DFT results

compound; space group; case; functional; remark; result; experimental value
W2SSe3; #31; -; r²SCAN+rVV10; -; energy of formation -0.69 eV per atom; -
SrPSe3; #14; (001)-plane biaxial strain: -0.75%; DFT-PBE; -; volume 27.6 Å³ per atom; unstrained SrPSe3 (P21/c): volume 26.68 Å³/atom (diffraction)
RbKAs2F12; #2; -; AM05; doubtful: it includes the strain energy of another functional's geometry; energy of formation -2.46 eV per atom; -
TaSi5C5Sn; #8; -; DFT-PBE; -; volume 13.1 Å³ per atom; -
nickel monoxide; -; two-dimensional crystal, isotropic in-plane strain of +2%; rigid-ion Morse (force field); without LO-TO splitting; top optical phonon 502 cm⁻¹; -
TaNbN2; #12; under 3 GPa pressure; rSCAN; -; density of states within about 0.2 eV of the Fermi level 0.299 states/eV per atom; -
MgMnOS; #8; -; DFT-PBE; -; volume 14.0 Å³ per atom; -
YHf2Zr; #25; -; DFT-r2SCAN; without LO-TO splitting; top optical phonon 174 cm⁻¹; -
MnFePdNi5; #123; -; DFT-PBEsol; -; volume 11.3 Å³ per atom; -
GeSiO4; C2; +3% biaxial strain in the (001) plane; rigid-ion Morse (force field); doubtful; mean in-plane stress, positive in tension 3.603 GPa; -
Pd4Co2Si3; #38; -; r²SCAN+rVV10; doubtful; energy of formation -0.51 eV per atom; -
CuScO2; Fm-3m; at 8 GPa; HSEsol; -; calculated band gap 3.91 eV; CuScO2 (phase not stated) at ambient pressure: optical gap 3.3 eV
SnPbSSe; #156; -; SevenNet-l3i5 (machine-learned potential); -; lowest optical phonon at the zone centre (negative if imaginary) 27.82 cm⁻¹; -
Sr3Ga3Si2TaO14; P321; -; DFT-PBEsol; -; volume 13.1 Å³ per atom; volume 13.15 Å³/atom (diffraction)
stannite Cu2HgSnSe4; I-42m; +3% uniaxial strain along [001]; r²SCAN0; -; calculated band gap 1.11 eV; unstrained Cu2HgSnSe4 (tetragonal, I-42m): band gap 0.17 eV
MnRhCd2; #225; under 3 GPa pressure; LDA (VWN); -; net moment 0.90 μB per atom; -
eta2-AlCu; -; uniaxially strained by +1.6% along [100], zero transverse strain; PET-OMAD-S (machine-learned potential); -; "energy relative to the unstrained cell 1.887 meV/atom; uniaxial stress, positive in tension 2.738 GPa"; -
Ga3Al3As5Sb; P3m1; +1% biaxial strain in the (0001) plane; DFT-r2SCAN; -; lowest optical phonon at the zone centre (negative if imaginary) 39.44 cm⁻¹; -
Al3PAs2; I-4m2; -; DFT-PBEsol; -; volume 22.1 Å³ per atom; -
P2WO8; #58; -; DFT-PBE; -; energy of formation -2.03 eV per atom; -
In2GaAlO6; #187; under 8 GPa pressure; DFT-PBEsol; -; hole mass (harmonic mean over directions) 1.798 m_e; -
Ru3HgC; #221; -; rev-vdW-DF2; doubtful; largest spin moment on one atom 0.000 μB; -
Ti3Co3PbSi2; #189; -; DFT-r2SCAN; -; "density 7.513 g/cm³; mean distance to the nearest neighbour 2.382 Å; lattice constant a 6.168 Å; lattice constant c 3.916 Å; mean distance from the Pb site to its 9 nearest neighbours 2.691 Å"; -
Hf2SiN4; #74; -; DFT-PBE; -; hole mass (harmonic mean over directions) 0.599 m_e; -